DFT results

Formula & Space group & System & measured & Theory & Formation energy per atom [eV per atom] \\
\hline
Ba2Ir4B & Imm2 & no spin & - & r2SCAN & -0.31 \\
Sn$_2$TlCsSe$_6$ & P1 & - & - & HSEsol & -0.58 \\
VBiO$_4$ & Cm & - & - & PBE & -1.91 \\
Al$_6$Ni$_3$Si & R$\bar{3}$m & spin polarisation off & - & r2SCAN & -0.45 \\
ScZnKTe$_3$ & Cmcm & - & - & r2SCAN & -1.17 \\
MnNbB & P$\bar{6}$2m & - & - & r2SCAN & -0.50 \\
CaCsBr$_2$Cl & P4/mmm & - & - & r2SCAN+rVV10 & -2.40 \\
Al$_3$Pd$_2$Th & P6/mmm & spin polarisation off & - & PBE & -0.85 \\
I$_2$O$_5$ & P$\bar{1}$ & - & I2O5 (P21/c): formation enthalpy = -158.1 kJ/mol, or -0.2341 eV/atom & r2SCAN+D3 & -0.22 \\
LuAuO & P4/nmm & - & - & optB86b-vdW & -2.31 \\
Al$_3$Fe$_3$Mn$_2$ & I4/mmm & - & - & r2SCAN & -0.20 \\
LaFe$_3$B$_4$O$_{12}$ & R32 & - & - & r2SCAN & -2.41 \\